Computed values

According to PBE+SOC, Si5C3Ge2 (I-4m2) (+1.6% biaxial strain in the (001) plane, other dimensions held) has a density of states within about 0.2 eV of the Fermi energy of 0.197 states/eV per atom.
At the WC level, rhombohedral Fe2Co3Ni3 (R-3m) shows a density of states within about 0.2 eV of the Fermi energy of 1.405 states/eV per atom, a DOS spin polarization near EF of -75.91 % and a highest spin moment of any atom of 2.624 Bohr magnetons.
At the SCAN level, cubic IrCo3 (Pm-3m) shows a density of states within about 0.2 eV of the Fermi energy of 0.784 states/eV per atom, a mean magnitude of the group velocity on the Fermi surface of 4.300 10⁵ m/s, a DOS spin polarization near EF of -29.77 % and a highest spin moment of any atom of 1.958 Bohr magnetons.
At the GGA-PBE level, PtNi3 (Cmmm) shows a density of states within about 0.2 eV of the Fermi energy of 1.527 states/eV per atom, a mean magnitude of the group velocity on the Fermi surface of 2.487 10⁵ m/s, a DOS spin polarization near EF of -68.46 % and a highest spin moment of any atom of 0.803 Bohr magnetons.
At the LDA level, monoclinic Ag2In2Si (Cm) shows a density of states within about 0.2 eV of the Fermi energy of 0.374 states/eV per atom.
At the r²SCAN level, ThNi2Ge2 (P4/nmm) shows a density of states within about 0.2 eV of the Fermi energy of 0.451 states/eV per atom.
At the GGA-PBEsol level, tetragonal HfTi2Si2 (I4/mmm) shows a density of states within about 0.2 eV of the Fermi energy of 0.685 states/eV per atom.
At the TPSS level, trigonal TiWC (P3m1) (+1% biaxial strain in the (10-10) plane) shows a density of states within about 0.2 eV of the Fermi energy of 0.292 states/eV per atom and a mean magnitude of the group velocity on the Fermi surface of 2.245 10⁵ m/s.
According to GGA-PBEsol, C15 HfFe2 (Fd-3m) (on the lattice of LuFe2) has a density of states within about 0.2 eV of the Fermi energy of 0.702 states/eV per atom, a DOS spin polarization near EF of -1.87 % and a highest spin moment of any atom of 1.885 Bohr magnetons.
At the GGA-PBE level, tetragonal WSe3 (P4/nmm) (remark: doubtful) shows a density of states within about 0.2 eV of the Fermi energy of 0.305 states/eV per atom.
According to r²SCAN, tetragonal Pb2RuSnO6 (P4/mmm) has a density of states within about 0.2 eV of the Fermi energy of 0.220 states/eV per atom, a DOS spin polarization near EF of -87.83 % and a highest spin moment of any atom of 1.464 Bohr magnetons.
According to r²SCAN, MnP-type NiSi (Pnma) (+2.4% uniaxial strain along [001]) has a density of states within about 0.2 eV of the Fermi energy of 0.284 states/eV per atom, a strain-induced change in total energy of 2.447 meV per atom and an axial stress under uniaxial loading (tensile positive) of 3.007 GPa.
According to AM05, Pb2SnTiSe6 (Pmm2) has a density of states within about 0.2 eV of the Fermi energy of 0.149 states/eV per atom.
At the LDA (VWN) level, trigonal NbWS3Te (P3m1) shows a density of states within about 0.2 eV of the Fermi energy of 0.691 states/eV per atom.
According to GGA-PBEsol, hexagonal MoP (P63/mmc) (+3% biaxial strain in the (10-10) plane) has a density of states within about 0.2 eV of the Fermi energy of 0.454 states/eV per atom, a strain-induced change in total energy of 34.89 meV per atom and a mean in-plane stress σ∥ (positive = tensile) of 12.92 GPa.
According to GGA-PBEsol, hexagonal SiGa (P63mc) (at 2 GPa) has a density of states within about 0.2 eV of the Fermi energy of 0.352 states/eV per atom and a mean magnitude of the group velocity on the Fermi surface of 9.829 10⁵ m/s.
At the MS2 level, cubic Nb3Sb (Pm-3n) (remark: doubtful) shows a density of states within about 0.2 eV of the Fermi energy of 0.458 states/eV per atom.
At the GGA-PBE level, monoclinic GePb3C3Sn (Pm) (+2% biaxial strain in the (100) plane, other dimensions held) shows a density of states within about 0.2 eV of the Fermi energy of 0.227 states/eV per atom, a strain-induced change in total energy of 8.432 meV per atom and a mean in-plane stress σ∥ (positive = tensile) of 2.906 GPa.
At the LDA level, an ultrathin sheet of TaS2 shows a density of states within about 0.2 eV of the Fermi energy of 0.766 states/eV per atom.
According to optB86b-vdW, Pt2Ge (P63/mmc) has a density of states within about 0.2 eV of the Fermi energy of 0.530 states/eV per atom.
At the PBE+rVV10L level, CoFe (Cmmm) shows a density of states within about 0.2 eV of the Fermi energy of 1.093 states/eV per atom, a DOS spin polarization near EF of -58.09 % and a highest spin moment of any atom of 2.506 Bohr magnetons. Measurements on CoFe (Pm-3m) find an ordered moment of 2.9 μB (for Fe, ordered alloy, neutron diffraction and magnetometer).
At the GGA-PBE level, B1 ZrN shows a density of states within about 0.2 eV of the Fermi energy of 0.339 states/eV per atom and a mean magnitude of the group velocity on the Fermi surface of 10.06 10⁵ m/s.
At the r²SCAN level, ScGe2GaTe5 (P3m1) (+2% biaxial strain in the (0001) plane) shows a density of states within about 0.2 eV of the Fermi energy of 0.367 states/eV per atom.
According to PW91, orthorhombic WMo (Cmmm) has a density of states within about 0.2 eV of the Fermi energy of 0.550 states/eV per atom and a mean magnitude of the group velocity on the Fermi surface of 7.521 10⁵ m/s.
According to r²SCAN, PbHgSeTe (R3m) (at 2 GPa) has a density of states within about 0.2 eV of the Fermi energy of 0.238 states/eV per atom and a mean magnitude of the group velocity on the Fermi surface of 5.903 10⁵ m/s.
According to rSCAN, cubic NiSe (Fm-3m) (+1.5% biaxial strain in the (001) plane) has a density of states within about 0.2 eV of the Fermi energy of 0.672 states/eV per atom and a mean magnitude of the group velocity on the Fermi surface of 7.355 10⁵ m/s.
According to GGA-PBE, B27 FeB (-1.2% biaxial strain in the (001) plane) has a density of states within about 0.2 eV of the Fermi energy of 0.802 states/eV per atom, a DOS spin polarization near EF of -73.43 %, a highest spin moment of any atom of 1.210 Bohr magnetons and a mean in-plane stress σ∥ (positive = tensile) of -6.163 GPa. Measurements on unstrained FeB (Pnma) find an ordered moment of 1.1 μB (for Fe, 4 K, magnetisation).
According to GGA-PBEsol, NbRu (Pm-3m) (on the lattice of ZrRu) has a density of states within about 0.2 eV of the Fermi energy of 1.760 states/eV per atom, a mean magnitude of the group velocity on the Fermi surface of 3.030 10⁵ m/s, a stiffness matrix element C11 of 76.21 GPa, a stiffness matrix element C12 of 218.3 GPa and a stiffness matrix element C44 of 48.87 GPa.
According to r²SCAN, CaTi2S4 (P2/m) has a density of states within about 0.2 eV of the Fermi energy of 0.594 states/eV per atom.
At the rVV10 level, hexagonal MoPtTe4 (P-6m2) shows a density of states within about 0.2 eV of the Fermi energy of 0.489 states/eV per atom.
At the GGA-PBEsol level, an ultrathin sheet of HfZr2Se5Te (remark: doubtful) shows a density of states within about 0.2 eV of the Fermi energy of 0.149 states/eV per atom.
At the GGA-PBEsol level, Zr2Ag (I4/mmm) shows a density of states within about 0.2 eV of the Fermi energy of 0.656 states/eV per atom, a mean magnitude of the group velocity on the Fermi surface of 4.104 10⁵ m/s, an intraband plasma frequency ωp (isotropic average) of 4.189 eV, an in-plane Drude plasma frequency of 4.005 eV, a c-axis Drude plasma frequency of 4.533 eV and a ⟨ρλ⟩ (orientational average) of 13.79 10⁻¹⁶ Ω m².